Computed values

GGA-PBE gives the (100) surface of GeSi2 (C2/m) (5.9 Å film, hydrogen-capped) a distance between the film's outermost nuclei other than H of 3.842 Å and a shortest distance between two atoms other than H of 2.358 Å.
r²SCAN gives Sr2Pd4As2SbP (P4mm, no. 99) a lattice constant a of 4.411 Å, a lattice constant c of 10.43 Å, a density of 7.393 g/cm³, a mean distance to the nearest neighbour of 2.680 Å and a mean distance from Sb to its 5 nearest neighbours of 2.672 Å.
GGA-PBE gives a neutral Al vacancy in In2GaAlSb4 (R3m) (32-atom cell, from the pure elements) (remark: doubtful: it includes the strain energy of another functional's geometry) a defect formation energy of 1.53 eV.
GGA-PBEsol predicts that the (010) surface of Cd2SnO4 (Pbam) (5.0 Å film) has an ionization potential of 5.71 eV.
mBJ predicts that a neutral vacancy on the N sublattice (VN) (site 1 of 3) in Sc3Al2N5 (C2/m, no. 12) (30-atom cell) has a calculated gap between filled and empty levels of 0.000 eV.
r²SCAN gives the (110) surface of AlSb (F-43m) (11.0 Å film) an electron affinity of 4.27 eV. Measurements on the (110) surface of AlSb (F-43m) find an electron affinity of 3.6 eV ((110) face, photoelectric threshold minus the band gap).
HSE06@PBE predicts that a (11-20) slab of InGaPAs (about 8 Å thick (on the ordered crystal's own axes), with N for the outermost As) has an electron affinity of 3.97 eV.
GGA-PBE gives the (010) surface of V2HfTa2C5 (Immm) (4.4 Å film) a density of states within about 0.2 eV of the Fermi level of 0.356 states/eV per atom.